DFT results

| crystal | space group | case | theory | remark | result | experiment |
|---|---|---|---|---|---|---|
| GaAlPSb | R3m | - | LDA | - | calculated direct band gap 0.310 eV | - |
| Pd1 Pt1 Si2(100) surface | Pmn2<sub>1</sub>, no. 31 | 5.3 Å film | PBEsol | - | density of states within about 0.2 eV of the Fermi energy 0.392 states/eV per atom | - |
| C1 Ge1 Si1 Sn1 | P6<sub>3</sub>mc, no. 186 | neutral silicon-on-tin antisite defect, 32-atom cell, from the pure elements | PBEsol | - | ΔE<sub>f</sub> -0.08 eV | - |
| Al1 Ga4 In1 P6 | P1, no. 1 | neutral vacant gallium site (site 3 of 4), 24-atom cell | PBEsol | - | avg. 1NN radial relaxation around the defect (+ outward, − inward) -0.114 Å; largest displacement of a host atom 0.244 Å | - |
| ScInO3 | R32 | - | PBEsol | - | unit-cell parameter a 5.399 Å; c-axis lattice parameter 14.45 Å; ρ<sub>calc</sub> 5.674 g/cm³; average nearest-neighbor distance 2.093 Å; mean bond length at the In site for 6-fold coordination 2.194 Å | - |
| YNi2Rh3 | Cmmm | - | LDA | doubtful: it includes the strain energy of another functional's geometry | heat of formation -0.28 eV atom⁻¹ | - |
| ordered InP<sub>0.2</sub>As<sub>0.6</sub>Sb<sub>0.2</sub>(11-20) surface | R3m, no. 160 | 8.7 Å film | PBEsol | - | surface energy σ 0.48 J m-2 | - |
| zinc-blende beryllium telluride | - | - | PBEsol | - | ε<sub>∞</sub> (isotropic average) 7.540; isotropically averaged refractive index n(λ → ∞) 2.746; birefringence n<sub>∥</sub> − n<sub>⊥</sub> relative to the optic axis 0.000 | electronic permittivity = 7 (zinc blende, 298 K, infrared reflection), refractive index = 2.65 (at 589 nm) |
| HfTi5N6 | C2/m | (100) surface, 9.0 Å film | LDA | - | electron work function 3.53 eV | - |
| ordered Cd<sub>0.5</sub>Zn<sub>0.5</sub>S<sub>0.5</sub>Se<sub>0.5</sub>(11-20) surface | P3m1, no. 156 | 6.2 Å film | PET-OMAD-S (machine-learned potential) | - | surface energy σ 0.38 J m-2 | - |
| monoclinic zirconia(001) surface | P2<sub>1</sub>/c, no. 14 | 5.3 Å film | rSCAN | - | electron affinity 3.10 eV | ZrO2 (phase not stated): electron affinity = 2.4 eV |
| silicon carbide | P3m1, no. 156 | substitutional nitrogen on the carbon site (site 2 of 5), 1 in 20 | PBE | doubtful | net spin magnetisation per cell 0.125 μB; maximum local spin moment 0.004 μB | - |
| molybdenum ditelluride | P2<sub>1</sub>/m, no. 11 | ultrathin sheet, 1 layer | PBE+D3(BJ) | - | density of states within about 0.2 eV of the Fermi energy 0.262 states/eV per atom | - |
| Au1 Pt1 | P-6m2, no. 187 | substitutional mercury on the gold site, 1 in 18 | optB86b-vdW | doubtful: it includes the strain energy of another functional's geometry | substitution energy E<sub>sub</sub> -0.01 eV | - |
| TiCrFe2S4 | P2/m | - | RPBE | doubtful: it includes the strain energy of another functional's geometry | enthalpy of mixing ΔH<sub>mix</sub> from the P-3m1 end members TiFeS<sub>2</sub> and CrFeS<sub>2</sub> -2.014 meV atom⁻¹ | - |
| tetragonal diplatinum silicide | - | - | PBEsol | - | unit-cell parameter a 3.930 Å; c-axis lattice parameter 5.944 Å | a = 3.948, c = 5.963 Å (diffraction) |
| bismuth oxyselenide | I4/mmm, no. 139 | neutral vacant selenium site, 25-atom cell | PBE | - | avg. 1NN radial relaxation around the defect (+ outward, − inward) 0.011 Å; largest displacement of a host atom 0.043 Å | - |
| B1 Li1 O4 Si1 | I-4, no. 82 | neutral interstitial oxygen, 35-atom cell, from the pure elements | SevenNet-l3i5 (machine-learned potential) | - | ΔE<sub>f</sub> 2.24 eV | - |
| C3 Sn5 | P-43m, no. 215 | substitutional bismuth on the tin site (4-fold site), 1 in 20 | PBE | - | unit-cell parameter a 5.523 Å; avg. dopant–NN distance (4 neighbors) 2.745 Å; ΔV/V (per-atom volumes) 0.627 % | - |
| NiPdSi2 | P21 | - | r2SCAN | - | density of states within about 0.2 eV of the Fermi energy 0.268 states/eV per atom | - |
| Mo3ReS8 | Pmm2 | - | LDA | doubtful: the average over energy may be far from the value at the Fermi level itself, and can even change the other way | density of states within about 0.4 eV of the Fermi energy 0.243 states/eV per atom | - |
| rock-salt ZrN | Fm-3m | (001) surface, 9.2 Å film | PBEsol | - | density of states within about 0.2 eV of the Fermi energy 0.432 states/eV per atom | - |
| Cl1 Cu1 La1 N1 | R3m, no. 160 | - | PBEsol | doubtful: it includes the strain energy of another functional's geometry | heat of formation -1.11 eV atom⁻¹ | - |
| copper aluminum ditelluride | R-3m, no. 166 | substitutional cadmium on the copper site, 1 in 7 | PBEsol | - | substitution energy E<sub>sub</sub> -0.40 eV | - |